First-principles data

orthorhombic germanium(II) selenide, two-dimensional crystal, layer count 4 | revPBE | calculated VBM–CBM gap 0.86 eV; vs observed: GeSe (Pnma): band gap = 1.26 eV (nanostructure, 4 layers, diffuse reflectance)
TaRu2Al (P4/mmm) | PET-OMAD-S (machine-learned potential) | C44 114.6 GPa | VRH Poisson's ratio 0.271 | longitudinal acoustic velocity (polycrystalline average) 5.808 km s⁻¹ | transverse sound velocity v_t of the polycrystalline aggregate 3.257 km s⁻¹ | θ_D from the mean sound velocity 444.1 K